{"formula": "Nb3Sb", "sg": "Pm-3n", "experiment": "band gap = 0 eV (a metal, no gap)", "xc": "WC", "computed bandgap [eV]": 0.0}
{"formula": "monoclinic hafnia", "case": "under uniaxial strain of +2% in the [010] direction", "xc": "DFT (PBEsol)", "E(ε) − E(0) [meV per atom]": 3.892, "stress along the uniaxial loading direction (positive for tension) [GPa]": 5.764}